Calculated properties

When NaBF4 (Cmcm) is measured, the volume is 12.11 Å³/atom (diffraction). Within r2SCAN meta-GGA, tetragonal NaBF4 (sodium fluoborate) (I-4, #82) is found to have a cell volume per atom of 21.8 Å³ per atom. Within r2SCAN meta-GGA, tetragonal NaMg2InS4 (I-42m, #121) is found to have a cell volume per atom of 24.6 Å³ per atom. Within r2SCAN+rVV10, tetragonal BaBe2N2 (I4/mcm, #140) is found to have a cell volume per atom of 13.3 Å³ per atom. Within r2SCAN meta-GGA, tetragonal VRhAs (P4/nmm, #129) is found to have a cell volume per atom of 14.8 Å³ per atom. In the lab, CsI (Pm-3m) shows a volume of 47.62 Å³/atom (diffraction). CsI (Fm-3m) was studied in r2SCAN meta-GGA, where its cell volume per atom equals 59.0 Å³ per atom. tetragonal CuFeI4 (I-4, #82) was studied in r2SCAN+U, where its cell volume per atom equals 37.4 Å³ per atom. Within r2SCAN meta-GGA, U2Co2Sn (P4/mbm) (no spin) is found to have a cell volume per atom of 17.8 Å³ per atom. rhombohedral Ga2HfTe4 (R-3m, #166) was studied in r2SCAN meta-GGA, where its cell volume per atom equals 32.6 Å³ per atom. tetragonal Sc2NiSi2 (P4/mbm, #127) was studied in DFT (PBE), where its cell volume per atom equals 16.1 Å³ per atom. In experiments on MoO3 (Pnma), the volume is 12.69 Å³/atom (diffraction). orthorhombic MoO3 (molybdic oxide) (Cmcm, #63) was studied in r2SCAN+U, where its cell volume per atom equals 13.9 Å³ per atom. Within r2SCAN+rVV10, orthorhombic RbMnCu3As2 (Pnma, #62) is found to have a cell volume per atom of 19.1 Å³ per atom. Within r2SCAN meta-GGA, hexagonal MoAl5B2C2 (P-6m2, #187) (no spin) is found to have a cell volume per atom of 12.2 Å³ per atom.